First-principles data

| Compound | Symmetry | Case | Method | Volume per atom [Å³/atom] | lab value |
|---|---|---|---|---|---|
| Ca2PI | R-3m | +2.4% uniaxial strain along [11-20] | PBE+D3(BJ) | 28.8 | unstrained Ca2PI (R-3m): volume = 29.75 Å³/atom (diffraction) |
| cobalt chromate | Cmcm, No. 63 | biaxially strained by +1.6% in the (010) plane | PBE | 12.0 | unstrained CoCrO4 (Cmcm): volume = 11.92 Å³/atom (diffraction) |